Computed values

At the DFT-PBEsol level, zinc-blende BeSe (space group F-43m) (+1.5% biaxial strain in the (001) plane) (remark: without LO-TO splitting) shows a highest Γ-point phonon frequency of 497 cm-1. Experimentally, BeSe (F-43m) has a highest zone-centre phonon of 501 cm⁻¹ (film, Raman scattering).

At the DFT-PBEsol level, LiCdPSe₄ (space group I-4) (remark: without LO-TO splitting) shows a highest Γ-point phonon frequency of 429 cm-1.

According to DFT (r2SCAN), Cd₃Mg₃S₅Te (space group P3m1) (remark: without LO-TO splitting) has a highest Γ-point phonon frequency of 384 cm-1.

According to MACE-MPA-0+D3(BJ) (machine-learned potential), Cu2Bi2O2SSe (space group P4mm) (-1.2% uniaxial strain along [001]) (remark: without LO-TO splitting) has a highest Γ-point phonon frequency of 413 cm-1.

According to DFT-PBEsol, Cd3Zn5S8 (space group P3m1) (remark: without LO-TO splitting) has a highest Γ-point phonon frequency of 341 cm-1.

According to DFT (r2SCAN), In₂BP₃ (space group I-4m2) (+3% uniaxial strain along [001]) (remark: without LO-TO splitting) has a highest Γ-point phonon frequency of 609 cm-1.

At the PET-MAD-S 1.6 (machine-learned potential) level, NbMo₂C (space group Cmcm) (on the lattice of NbV2C) (remark: without LO-TO splitting) shows a highest Γ-point phonon frequency of 621 cm-1.

At the DFT (r2SCAN) level, SrRhGa (space group P4/nmm) (+1.5% biaxial strain in the (001) plane, other dimensions held) (remark: without LO-TO splitting) shows a highest Γ-point phonon frequency of 217 cm-1.

According to PET-OMat-S (machine-learned potential), CaAg3Ga2 (space group P6/mmm) (remark: without LO-TO splitting) has a highest Γ-point phonon frequency of 192 cm-1.

According to DFT-PBEsol, 2H-Ge (+2.4% biaxial strain in the (11-20) plane) (remark: without LO-TO splitting) has a highest Γ-point phonon frequency of 279 cm-1. In the lab, unstrained Ge (4-layer polytype, P63/mmc) shows a highest zone-centre phonon of 299 cm⁻¹ (powder, Raman).

At the MACE-MPA-0 (machine-learned potential) level, Os₃Al (space group Fm-3m) (remark: without LO-TO splitting) shows a highest Γ-point phonon frequency of 228 cm-1.

According to DFT (r2SCAN), Cd₂HgZn₃Se₆ (space group P3m1) (remark: without LO-TO splitting) has a highest Γ-point phonon frequency of 234 cm-1.

At the DFT-PBEsol level, CrSnO₂ (space group P6₃/mmc) (-0.75% biaxial strain in the (11-20) plane) (remark: without LO-TO splitting) shows a highest Γ-point phonon frequency of 563 cm-1.

According to DFT-PBEsol, chalcopyrite-type CuPN₂ (-3.6% uniaxial strain along [001]) (remark: without LO-TO splitting) has a highest Γ-point phonon frequency of 997 cm-1.

According to MACE-MPA-0 (machine-learned potential), CoN (space group F-43m) (at 3 GPa) (remark: without LO-TO splitting) has a highest Γ-point phonon frequency of 275 cm-1.

At the DFT (r2SCAN) level, Cd3Hg2Te5 (space group I-4m2) (remark: without LO-TO splitting) shows a highest Γ-point phonon frequency of 155 cm-1.